Experimentally, CaO2H2 (P-3m1) has a highest zone-centre phonon of 3645 cm⁻¹ (brucite type, powder, infrared spectroscopy). When CaO₂H₂ [P3̄m1, No. 164] is calculated with DFT (PBE) (remark: without LO-TO splitting), the highest optical phonon frequency at Γ is 3703 cm⁻¹.
When spinel Cr₂ZnO₄ (structure from r2SCAN with a Hubbard U correction) is calculated with r2SCAN+U with independent particles and HSE06's gap, the high-frequency dielectric constant ε∞ is 4.26.
Measurements on TeO2 (P41212) find a static permittivity of 23.4 (single crystal, 298 K). We ran DFT-LDA on alpha-TeO2 [P41212] and found that its static εr is 27.0.
We ran PBE+D3 on CuFeSe2 [P-42m] (remark: D3 may have made this false; in its own antiferromagnetic order) and found that its net magnetic moment μ is 0.00 μB per atom.
In the lab, Ta2NiBa3O9 (P-3m1) shows a volume of 13.53 Å³/atom (diffraction). When Ta₂NiBa₃O₉ [P3̄m1, No. 164] is calculated with B3LYP, the volume is 14.0 Å^3/atom.
As measured, MnCO3 (R-3c) has a C33 of 133 GPa (Brillouin scattering), a C44 of 44.5 GPa (Brillouin scattering) and a C66 of 66 GPa (Brillouin scattering). We ran r2SCAN+rVV10 on rhodochrosite (MnCO₃) [R3̄c, No. 167] and found that its elastic stiffness coefficient c33 is 129 GPa, its elastic stiffness coefficient c44 is 44.7 GPa and its elastic stiffness coefficient c66 is 63.5 GPa.
Measurements on MoPbO4 (I41/a) find a bulk modulus of 70.8 GPa (wulfenite, single crystal, 298 K, adiabatic). We ran DFT (PBE) on scheelite-type MoPbO₄ and found that its B0 is 65 GPa.
We ran vdW-DF2 on MnGeAs₂ [I4̄2d, No. 122] and found that its m_spin(Mn) is 3.77 μ_B.
When sulvanite NbCu₃Se₄ is calculated with LAK, the volume is 24.0 Å^3/atom.
As measured, CdDyCsSe3 (Cmcm) has a volume of 31.00 Å³/atom (153 K, diffraction). We ran AM05 on CdDyCsSe₃ [Cmcm, No. 63] and found that its volume is 31.5 Å^3/atom.
When A15 V3Si [Pm-3n] is calculated with r2SCAN meta-GGA, the net magnetic moment μ is 0.19 μB per atom.
Measurements on CrBaO4 (Pnma) find a = 9.103, b = 5.526, c = 7.337 Å (diffraction, on the paper's own axes). We ran B3LYP on CrBaO₄ [Pnma, No. 62] and found that its a-axis lattice constant is 9.146 Å, its cell length b is 5.727 Å and its c is 7.436 Å.
We ran DFT (PBE) on YbP [Fm3̄m, No. 225] and found that its net magnetic moment μ is 0.00 μB per atom.
Experimentally, InLiTe2 (I-42d) has a = 6.419, c = 12.486 Å (tetragonal). We ran LAK on chalcopyrite InLiTe₂ [I4̄2d, No. 122] and found that its a-axis lattice constant is 6.587 Å and its c is 12.932 Å.
Experimentally, ScNdO3 (Pnma) has a = 5.777, b = 8.005, c = 5.577 Å (diffraction, on the paper's own axes). When ScNdO₃ [Pnma, No. 62] is calculated with BEEF-vdW, the a-axis lattice constant is 5.847 Å, the cell length b is 8.099 Å and the c is 5.623 Å.
In the lab, La2O2S (P-3m1) shows a volume of 19.70 Å³/atom (diffraction). We ran LAK on hexagonal La₂O₂S and found that its volume is 20.4 Å^3/atom.
Experimentally, AgTe (Pnma) has a band gap of 0.73 eV (orthorhombic). When AgTe [Pnma] is calculated with MS2, the calculated Eg^dir is 0.34 eV.
When Th2Cu3K3S7 (Cmcm) is measured, the optical gap is 2.49 eV (at an unstated temperature, by optical spectroscopy). When Th₂Cu₃K₃S₇ [Cmcm, No. 63] (at the r²SCAN equilibrium geometry) is calculated with LC-ωPBE, the calculated Eg^dir is 7.03 eV.
We ran OFR2 on Th₃Si₂ [P4/mbm, No. 127] and found that its net magnetic moment μ is 0.00 μB per atom.
When BiSI (Pnma) is measured, the band gap is 1.51 eV (powder, diffuse reflectance). We ran G0W0@HSE06 on demicheleite-(I) (BiSI) [Pnma] (on the r2SCAN+rVV10 structure) and found that its calculated VBM–CBM gap is 2.80 eV.
When HgCs₂Se₂ [Pbam, No. 55] is calculated with RPBE, the formation energy from the elements is -0.84 eV per atom.
We ran BEEF-vdW on RuO2 [P42/mnm] and found that its m_spin(Ru) is 0.00 μ_B.
When spinel Cr₂CdO₄ is calculated with HSE06+D3, the m_spin(Cr) is 2.46 μ_B.
When Rb2CuCl4 (Cmce) is measured, the volume is 28.70 Å³/atom (diffraction). We ran DFT-LDA on Rb2CuCl4 [Cmce] and found that its volume is 24.7 Å^3/atom.